First-principles data

[TPSS] CuH [P63mc], -1.2% biaxial strain in the (0001) plane: m_h* (harmonic average over directions) = 0.509 mₑ
[SevenNet-0 (machine-learned potential)] NaFeF3 [Cmcm], +2% uniaxial strain along [010], other dimensions held (remark: doubtful: it relaxed to a cell whose proportions differ from the given one's by over 8%): E(ε) − E(0) = 1.078 meV/atom, σ_uniaxial (tensile > 0) = 1.356 GPa
[rVV10] C8H14O4 [P1], -1% biaxial strain in the (010) plane: lattice constant a = 5.529 angstrom, b lattice parameter = 6.202 angstrom, c = 6.439 angstrom, density ρ = 1.388 g/cm^3, mean nearest-neighbor separation = 1.104 angstrom, smallest first-neighbour distance of carbon = 1.096 angstrom
[DFT-HSE06] Ba2SiO4 [P21/m, no. 11], -1.2% biaxial strain in the (100) plane: V/N = 17.8 Å^3/atom; vs lab value: unstrained Ba2SiO4 (Pnma): volume = 15.84 Å³/atom (diffraction)